DFT results

compound  space group  system  theory  remark  magnetic moment per atom [μB/atom]  observed
Zr2VFe3  R-3m  at 12 GPa  r²SCAN  doubtful  0.6  -
ordered ScZr0.5Ti0.5Cu4  I4/mmm  -  HSEsol  -  0.1  -
CsRbNiO2  Cmcm  -  PBEsol  -  0.4  -
MnSbO2I  P21/m  -  HSE06  not the ground state  1.0  -
SrCo2O3  Cmmm  -  PBEsol  doubtful  0.4  -
CoNi3  P4/mmm  -  LDA  -  0.8  CoNi3 (alloy, Fm-3m): saturation moment per atom = 0.9625 μB (magnetic induction)
CrIr3  Pm-3m  +3% strain along [111], no Poisson relaxation  PBEsol  -  0.3  -
CaMn3O6  R3  -  rMGGAC  -  0.1  -
anti-ThCr2Si2-type Gd2BiO2  -  under biaxial strain of +1% in the (001) plane  BLYP+U  -  2.8  -
Fe3Zn  P4/mmm  -  PBEsol  doubtful: it relaxed to a cell whose proportions differ from the given one's by over 8%  0.6  -
RuCo2Ga  Fm-3m  keeping the FeCo2Ga lattice  PBEsol  -  0.9  -
Cs2KMoI6  Fm-3m  -  r²SCAN  -  0.3  -
TiSiCSn  R3m  -  AM05  -  0.1  -
antiperovskite Co3InN  -  -  LDA (VWN)  -  0.4  -
Ba2LaRuO6  P-1  -  vdW-DF-cx  not the ground state  0.3  -
CoNiAgIr  Pmm2  -0.5% uniaxial strain along [010]  LDA  -  0.6  -
ilmenite-type MnNiO3  R-3  -2% biaxial strain in the (0001) plane  ωB97X  -  0.2  unstrained MnNiO3 (R-3): saturation moment per atom = 0.088 μB (298 K, room temperature, not ground state)
Sr2FeAgO6  R-3  -  rev-vdW-DF2  -  0.3  -
PdNi2Tl  P4/mmm  -  HSE03  -  0.4  -
LaEuPo2  P4/mmm  -  PBEsol  -  1.8  -
LaCoCd5  P4/mmm  keeping the LaCoIn5 lattice  HSE06  doubtful: the cells may be in different spin or electronic states, so their differences needn't come from the stated change  0.3  -
Ba2CuAuO4  P4/mmm  under biaxial strain of -1% in the (100) plane  HSE06  -  0.0  -
NbVMn2  Fm-3m  keeping the NbVMo2 lattice  LDA  doubtful  0.0  -
M'-GdTaO4  -  under biaxial strain of -1% in the (001) plane  TASK  -  1.2  unstrained GdTaO4 (C2/c): saturation moment per atom = 1.147 μB (powder, saturating magnetisation at 2 K and 9 T)